Calculated properties

DD-RSH-CAM gives Mg4CdZnS6 [P2/m] (at 8 GPa) a theoretical band gap of 3.09 eV.
GGA-PBEsol predicts that NiTi [P-3] has a density of states within about 0.4 eV of the Fermi level of 1.187 states/eV per atom.
vdW-DF gives monoclinic SnSrSe2 [Cm] a formation energy of -1.46 eV/atom.
SevenNet-l3i5 (machine-learned potential) predicts that orthorhombic Co6TiGe5 [Cmmm] (remark: doubtful: it relaxed to a cell whose proportions differ from the given one's by over 8%; without LO-TO splitting) has a highest zone-center phonon frequency of 304 cm-1.
MACE-MPA-0 (machine-learned potential) predicts that tetragonal HgNiPt4 [P4/mmm] has a bulk modulus of 204 GPa.
MACE-MPA-0 (machine-learned potential) gives rhombohedral SnCrCs4Br12 [R-3m] a lowest optical phonon at the zone centre (negative if imaginary) of 20.81 cm⁻¹.
SevenNet-0 (machine-learned potential) gives monoclinic Co7RuTa4 [P2/m] (+1.2% biaxial strain in the (001) plane) a volume of 13.1 Å³/atom.
BLYP gives trigonal Ti2Si2MoC5 [P3m1] (P3m1 order with 0% unlike pairs) a theoretical band gap of 0.00 eV.
SCAN0 predicts that orthorhombic SiTe [Cmc2_1] (+1.5% uniaxial strain along [001], other dimensions held) has a theoretical smallest direct gap of 1.923 eV.
r²SCAN predicts that Sr4Cd5La [P4/mmm] has a density of states within about 0.2 eV of the Fermi level of 0.770 states/eV per atom.
r²SCAN gives rhombohedral WY6S12 [R-3] a hole mass (harmonic mean over directions) of 0.648 m_e.
r²SCAN gives cubic Ga4As3P [P-43m] a Poisson's ratio (Hill average) of 0.232, a Vickers hardness (empirical estimate) of 7.656 GPa, a longitudinal speed of sound in a polycrystal of 5.374 km/s, a transverse speed of sound in a polycrystal of 3.175 km/s and an elastic Debye temperature of 373.4 K.
HSE gives orthorhombic Hg4CdS2Se3 [Imm2] a theoretical band gap of 0.32 eV.
PBEsol+SOC predicts that trigonal In2Au3PdCa2 [P3m1] (at 1 GPa) has a density of states within about 0.2 eV of the Fermi level of 0.475 states/eV per atom.
r²SCAN+rVV10 gives monoclinic C4H8N2S2 [C2/c] a formation energy of -0.01 eV/atom.
rev-vdW-DF2 predicts that tetragonal NbHf4N4 [I4/m] has a formation energy of -1.80 eV/atom.
HLE16 predicts that rhombohedral HgB2GeO6 [R-3] has a mean electron effective mass of 0.54 m_e.
r²SCAN gives trigonal Zn5Hg3S6Te2 [P3m1] (+1% uniaxial strain along [0001], other dimensions held) an energy relative to the unstrained cell of 0.880 meV/atom and a uniaxial stress, positive in tension of 1.149 GPa.
B1WC gives Rb2KAu3Sb2 [R-3m] a theoretical band gap of 1.81 eV.
r²SCAN predicts that trigonal Ti2WS2Se2Te2 [P3m1] (on the lattice of WMo2S2Se2Te2) has a density of states within about 0.4 eV of the Fermi level of 0.533 states/eV per atom.
HSEsol gives tetragonal Gd3S2F4 [I4/mmm] (-3% uniaxial strain along [001]) a theoretical band gap of 0.00 eV.
r²SCAN+SOC gives BaRh3Cd2 [P6/mmm] a density of states within about 0.2 eV of the Fermi level of 1.039 states/eV per atom.
HSE predicts that InS [Pm-3m] (remark: doubtful: it includes the strain energy of another functional's geometry) has a formation energy of -0.12 eV/atom. When InS (Pnnm) is measured, the formation enthalpy is -140.6 kJ/mol (298 K).
r²SCAN+D3(BJ) gives triclinic TeI [P-1] a volume of 39.2 Å³/atom. In experiments on TeI (C2/m), the volume is 37.97 Å³/atom (diffraction).
LDA (VWN) gives tetragonal SnCuNi2 [P4/mmm] (on the lattice of Pd2CuSn) a theoretical band gap of 0.00 eV.
r²SCAN predicts that rhombohedral Ti2BiNaO6 [R3] (+2.4% biaxial strain in the (0001) plane) has an energy relative to the unstrained cell of 12.92 meV/atom and a mean in-plane stress, positive in tension of 7.362 GPa.
PET-OMat-S (machine-learned potential) gives tetragonal Ni6CrY [P4/mmm] a formation energy of -0.10 eV/atom.
HSE03 gives tetragonal Tl2SCl4Br2 [I4/mmm] (on the lattice of Tl2SeCl4Br2) a theoretical smallest direct gap of 2.729 eV.
WC gives trigonal MnTi2F9 [P-3m1] (remark: doubtful: it includes the strain energy of another functional's geometry) a formation energy of -3.08 eV/atom.
LDA predicts that monoclinic V3Sr2O8 [C2/m] has a density of states within about 0.4 eV of the Fermi level of 0.459 states/eV per atom, a spin polarisation near the Fermi level of 94.32 % and a largest spin moment on one atom of 0.998 μB.
SOGGA predicts that monoclinic Sn8AuPdLa4 [Cm] has a density of states within about 0.4 eV of the Fermi level of 0.403 states/eV per atom.
r²SCAN gives orthorhombic Sn3GeO8 [Pmmm] (+0.5% biaxial strain in the (010) plane) a longest distance from O to its first shell of neighbours of 2.129 Å and a strain normal to the (010) plane of -0.205 %.